Computed values

When Ti3GeO8 [P2/m] is calculated with PBE0, the V/N is 10.1 Å^3/atom.

When SrPbS2 [#166] is calculated with r²SCAN, the V/N is 27.3 Å^3/atom.

We ran r2SCANh on Sr20Au7SbO32 [#121] and found that its V/N is 15.1 Å^3/atom.

When InSb2Te4 [#166] is calculated with r2SCAN+rVV10, the V/N is 31.9 Å^3/atom.

When LiSbS [#129] is calculated with r2SCAN+rVV10, the V/N is 22.7 Å^3/atom.

When SrCrO4 (P21/c) is measured, the volume is 14.26 Å³/atom (diffraction). We ran r2SCAN+U on SrCrO4 [I41/a] and found that its V/N is 13.8 Å^3/atom.

We ran r2SCAN+rVV10 on Rb4SnCl6 [#167] and found that its V/N is 32.4 Å^3/atom.

In experiments on Ba2GeS4 (Pnma), the volume is 26.92 Å³/atom (diffraction). We ran r²SCAN on Ba2GeS4 [#11] and found that its V/N is 28.1 Å^3/atom.

In the lab, KTaO3 (Pm-3m) shows a volume of 12.69 Å³/atom (298 K, diffraction). We ran r2SCAN+rVV10 on potassium tantalum oxide [#221] and found that its V/N is 12.6 Å^3/atom.

When NiRhSi2 [#26] is calculated with r²SCAN, the V/N is 12.9 Å^3/atom.

We ran r²SCAN on Ag16Mg7SnO32 [I-4] and found that its V/N is 11.5 Å^3/atom.

When ordered GdMg1.5Cd0.5 [#194] is calculated with r²SCAN, the V/N is 25.6 Å^3/atom.